Calculated properties

| formula | space group | system | method | remark | result | measured |
|---|---|---|---|---|---|---|
| InGaTeSe | No. 46 | - | DFT (PBEsol) | - | avg. distance from Te to its 2 NNs 2.650 Å | - |
| SnSi4C3Ge2 | No. 156 | neutral vacant silicon site (site 3 of 4), 30-atom cell, from the pure elements | DFT-LDA | doubtful: it includes the strain energy of another functional's geometry | energy of formation 2.28 eV | - |
| B3NP2 | Imm2 | - | PET-OMat-S (machine-learned potential) | - | cell volume per atom 9.7 Å^3/atom | - |
| GeSiC2 | R3m | neutral C interstitial, 28-atom cell, from the pure elements | PET-OMat-S (machine-learned potential) | - | energy of formation 4.95 eV | - |
| CuSnO2 | No. 99 | nanosheet, 2 layers | PBE+D3(BJ) | doubtful | electron work function 4.97 eV | - |
| In2SbBi | - | substitutional silicon on the bismuth site (site 2 of 3) in a sheet, 1 in 6 | DFT-LDA | doubtful: it includes the strain energy of another functional's geometry | substitution energy 1.22 eV | - |
| In2PAs | P3m1 | (11-20) surface, 4.2 Å film | DFT (PBE) | - | electron affinity (EA) 3.41 eV | - |
| ordered Sn0.2Si0.8C | No. 119 | substitutional nitrogen on the carbon site (site 3 of 3), 1 in 25 | DFT (r2SCAN) | - | lattice constant a 3.161 Å; length of lattice vector c 22.58 Å; ⟨d⟩ from the doped site to its 4 NNs 1.935 Å; change in cell volume per atom -0.505 % | - |
| ordered Si0.5Ge0.5 | No. 51 | (100) face, 4.0 Å film, hydrogen-capped | HSE06@PBE | - | calculated lowest direct bandgap 2.846 eV | - |
| MgCd2ZnS4 | No. 156 | (11-20) face, 6.0 Å film | DFT (PBEsol) | - | mean nearest-neighbour distance 2.379 Å; vertical distance between the film's topmost and bottommost nuclei 4.458 Å; min. internuclear distance 2.244 Å | - |
| ordered Ge0.875Si0.125 | No. 12 | - | DFT (PBEsol) | - | cell volume per atom 22.4 Å^3/atom | - |
| AuPS4 | No. 82 | (100) face, 13.1 Å film | DFT (PBEsol) | - | ionization potential 5.48 eV | - |
| HfZrNb4C2N4 | C2/m | - | r2SCAN+rVV10 | - | electronic DOS in a window of about ±0.4 eV centered on the Fermi energy 0.346 states/eV per atom | - |
| half-Heusler ScAuSn | - | (110) face, 11.3 Å film | DFT (PBEsol) | - | electron work function 4.21 eV | - |
| Pd2CoCuIn8 | No. 89 | - | PET-OMat-S (machine-learned potential) | - | formation energy from the elements -0.17 eV/atom | - |
| W2Mo2S7Te | P3m1 | As substituting for S (site 5 of 7), 1 in 21 | rVV10 | doubtful | net spin magnetisation per cell 0.250 Bohr magnetons; maximum site-projected spin moment 0.035 Bohr magnetons | - |
| Ti2N2O | No. 36 | (010) face, 9.0 Å film | DFT-LDA | - | electron affinity (EA) 2.88 eV | - |
| HgZnS2 | R3m | (11-20) surface, 4.0 Å film | DFT (r2SCAN) | - | electron affinity (EA) 3.91 eV | - |
| C11b Cr2Al | I4/mmm | - | DFT-LDA | - | electronic DOS in a window of about ±0.2 eV centered on the Fermi energy 0.858 states/eV per atom; mean Fermi speed 2.733 10⁵ m/s | - |
| Li4MgZnSiGeO8 | No. 6 | - | vdW-DF | - | electron effective mass 0.46 mₑ | - |
| Zn2SnGeO6 | No. 12 | - | SevenNet-0+D3(BJ) (machine-learned potential) | - | formation energy from the elements -1.62 eV/atom | - |
| As2SSeCl2 | P21/m | - | PBE+D3(BJ) | - | cell volume per atom 22.9 Å^3/atom | - |
| MgAg | R-3m | - | PET-MAD-S 1.6 (machine-learned potential) | - | cell volume per atom 18.0 Å^3/atom | MgAg (Pm-3m): volume 16.85 Å³/atom (diffraction) |
| TlInBi2 | No. 51 | (100) face, 4.8 Å film | DFT (r2SCAN) | - | electron work function 3.84 eV | - |
| zincblende GaN | No. 216 | - | DFT (PBEsol) | doubtful: it includes the strain energy of another functional's geometry | formation energy from the elements -0.52 eV/atom | GaN (P63mc): formation enthalpy -160 kJ/mol (298 K, thermochemical tables) |
| ordered GeTe0.5Se0.5 | No. 160 | - | PET-OMat-S (machine-learned potential) | - | elastic constant C44 25.07 GPa; Poisson's ratio (Voigt–Reuss–Hill average) 0.239; isotropic aggregate VP 3.255 km s⁻¹; polycrystalline shear wave velocity 1.907 km s⁻¹; Debye temperature ΘD from the average sound velocity 212.2 K | - |
| Fe2CoPt | Immm | - | EAM (force field) | - | cell volume per atom 11.5 Å^3/atom | - |
| SrAuSi3 | I4mm | - | DFT (PBE) | - | lattice constant a 4.450 Å; length of lattice vector c 9.963 Å; D_calc 6.208 g cm⁻³; mean nearest-neighbour distance 2.685 Å; min. internuclear distance 2.533 Å | a = 4.409, c = 9.947 Å |
| thortveitite (Sc2Si2O7) | C2/m | (110) surface, 15.1 Å film | DFT-LDA | - | mean nearest-neighbour distance 1.702 Å; vertical distance between the film's topmost and bottommost nuclei 14.22 Å; min. internuclear distance 1.609 Å | - |
| NaBiS2 | No. 166 | (11-20) face, 6.0 Å film | DFT (PBEsol) | - | mean nearest-neighbour distance 2.758 Å; vertical distance between the film's topmost and bottommost nuclei 3.860 Å; min. internuclear distance 2.693 Å | - |
| Ga2AlSb3 | No. 44 | (100) face, 4.3 Å film | PET-OMAD-S (machine-learned potential) | - | surface formation energy 0.49 J/m2 | - |
| Cd5HgS6 | No. 6 | neutral vacant sulfur site (site 3 of 6), 24-atom cell, from the pure elements | MACE-MPA-0 (machine-learned potential) | - | energy of formation 1.74 eV | - |